Computed values

- CuAu-type NaBi: DFT (r2SCAN) bulk modulus B 32 GPa
- monoclinic LaIr₃B [Cm, no. 8]: DFT (r2SCAN) bulk modulus B 217 GPa
- tetragonal BaCu₉Al₄ [I4/mcm, no. 140]: DFT (r2SCAN) bulk modulus B 106 GPa
- rhombohedral Ca₃Cd₂As₂S₂ [R3̄m, no. 166]: r²SCAN+rVV10 bulk modulus B 59 GPa
- tetragonal NaGaSi₂O₆ [I4₁/a, no. 88]: DFT (r2SCAN) bulk modulus B 54 GPa; vs lab value: NaGaSi2O6 (clinopyroxene, C2/c): bulk modulus = 122 GPa (300 K)
- orthorhombic ordered Ge₀.₃₇₅Si₀.₆₂₅ [Pmma, no. 51]: r²SCAN+rVV10 bulk modulus B 89 GPa
- Al2SiO5 [C2/c]: r²SCAN+rVV10 bulk modulus B 259 GPa; vs lab value: Al2SiO5 (Pnma): bulk modulus = 171 GPa (single crystal, single-crystal X-ray diffraction to 5.29 GPa)
- tetragonal CaCoN [P4/mmm, no. 123]: DFT (r2SCAN) bulk modulus B 104 GPa